We ran DFT-PBE on tetragonal NaCuB2Te4 in #97 (under an applied pressure of 8 GPa) and found that its computed Eg is 0.00 eV.
When Sn3Ge5 in P3m1 (+2.25% uniaxial strain along [11-20]) is calculated with MACE-MPA-0 (machine-learned potential), the average volume per atom is 28.0 A^3/atom.
When a nanosheet of Ga4N3Cl3 (-1% uniaxial strain along the shortest lattice vector) is calculated with DFT (LDA), the computed Eg is 2.31 eV.
When hexagonal ZrBeSi in #194 (biaxial ε∥ = -3%, (11-20) plane) is calculated with DFT-PBEsol, the average volume per atom is 13.6 A^3/atom.
When tetragonal ZnSnO2 in #99 is calculated with LDA+U, the direction-averaged hole mass mh (harmonic mean) is 1.352 mₑ.
We ran DFT (LDA) on MgFeO2 in Pmmm (-0.5% biaxial strain in the (001) plane) and found that its net magnetic moment μ is 0.00 μB/atom.
When cubic MnNi2Si in #221 is calculated with DFT (LDA) (remark: not the ground state; doubtful: the average over energy may be far from the value at the Fermi level itself, and can even change the other way), the D(E) averaged from about 0.4 eV below to about 0.4 eV above EF is 0.769 states/eV per atom.
When monoclinic SnGe3Si2N8 in #5 is calculated with DFT-PBEsol, the computed lowest direct band-gap energy E_dir is 2.052 eV.
We ran GW (G0W0@PBE) on trigonal GaAlBAs3 in #156 (biaxial ε∥ = +0.8%, (0001) plane) and found that its computed Eg is 0.65 eV.
When HfCl4 in P2/c (-1% uniaxial strain along [100]) is calculated with PBE+D3(BJ), the lowest ω_opt(Γ) (< 0 if imaginary) is 41.27 cm-1, the mean high-frequency relative permittivity is 3.256 and the mean long-wavelength refractive index is 1.804.
We ran GFN1-xTB (tight binding) on cubic WS3 in #221 (under an applied pressure of 4 GPa) and found that its average volume per atom is 24.6 A^3/atom.
When trigonal Al3PAsSb in #156 (biaxial ε∥ = -1.5%, (0001) plane) is calculated with LAK, the strain energy per atom is 5.586 meV atom⁻¹ and the mean in-plane stress (negative in compression) is -2.463 GPa.
When zinc blende BP ([111] axis strained uniaxially by -1.5%) is calculated with DFT-PBE, the lowest ω_opt(Γ) (< 0 if imaginary) is 803.4 cm-1.
When hexagonal CaGa2P2 in #194 is calculated with DFT (r2SCAN), the average volume per atom is 20.9 A^3/atom.
We ran DFT-PBEsol on cubic LaZn3B in #221 (under an applied pressure of 4 GPa) and found that its D(E) averaged from about 0.2 eV below to about 0.2 eV above EF is 0.828 states/eV per atom.
We ran WC on cubic Fe5CdO8 in #216 (remark: doubtful: it includes the strain energy of another functional's geometry) and found that its E_form is -1.19 eV per atom.
When cubic ScN is calculated with DFT-PBEsol, the K0 is 214 GPa. Measurements on it find a bulk modulus of 221 GPa (powder, synchrotron XRD in a diamond anvil cell to 53.9 GPa).
When trigonal LaAl2Ga2 in #164 is calculated with PBE+D3(BJ), the average volume per atom is 22.4 A^3/atom.
We ran DFT-PBEsol on cubic Mg3MnO4 in #221 (biaxial ε∥ = +2%, (001) plane) and found that its effective mass of electrons is 0.33 mₑ.
We ran SevenNet-0 (machine-learned potential) on orthorhombic Sc2GaAl2P5 in #44 and found that its lowest ω_opt(Γ) (< 0 if imaginary) is 46.09 cm-1.
We ran revPBE on GeSiO4 in C2 (remark: doubtful: it includes the strain energy of another functional's geometry) and found that its E_form is -2.08 eV per atom.
We ran HSE06@PBE on tetragonal SrAgSCl in #129 and found that its computed lowest direct band-gap energy E_dir is 2.189 eV.
We ran hybrid DFT (HSE06) on cubic Ba2BiTaO6 (biaxial ε∥ = +0.8%, (001) plane) and found that its computed lowest direct band-gap energy E_dir is 3.790 eV. In the lab, Ba2BiTaO6 (R-3) shows a band gap of 3.2 eV (film, 40 nm, optical absorption).
We ran DFT-PBE on rhombohedral Sc2InAlO6 in #146 (biaxial ε∥ = +1%, (0001) plane) and found that its strain energy per atom is 2.409 meV atom⁻¹ and its mean in-plane stress (negative in compression) is 3.646 GPa.